Experiment gives ScN (Fm-3m) an electronic permittivity of 8.3 (film, spectroscopic ellipsometry) and a refractive index of 2.46. Calculations on h-ScN with DFT (PBE) (remark: doubtful) yield a mean electronic relative permittivity of 8.173 and a long-wavelength refractive index (mean over directions) of 2.859.
Calculations on Cd₅Ge₃H [No. 140] with DFT (PBE) yield a density of states within about 0.4 eV of the Fermi level of 0.339 states/eV per atom.
Calculations on MnGa2O4 [Fd-3m] with revPBE yield a theoretical band gap of 1.06 eV.
Experimentally, Cs2Pb2Br3I3 (alloy, Pnma) has a band gap of 2.17 eV (film, 295 K, optical absorption). Calculations on Cs2Pb2Br3I3 [Cmmm] (+1.5% biaxial strain in the (010) plane, other dimensions held) with DFT (PBEsol) yield a theoretical smallest direct gap of 1.452 eV.
Calculations on YGaAlN₃ [No. 44] with HSE06@PBE yield a theoretical smallest direct gap of 2.663 eV.
Measurements on unstrained MoB2 (P6/mmm) find a volume of 8.27 Å³/atom (diffraction). With PET-OMat-S (machine-learned potential), we obtain for MoB2 [P63/mmc] (+1.5% biaxial strain in the (11-20) plane) a volume of 9.7 Å³ per atom.
With LAK, we obtain for HfSnO₄ [No. 14] (remark: doubtful: it includes the strain energy of another functional's geometry) an energy relative to the R-3m structure of -179.6 meV/atom.
Calculations on a nanosheet of TaPtS₄ with RPBE+SOC yield a work function of 5.06 eV.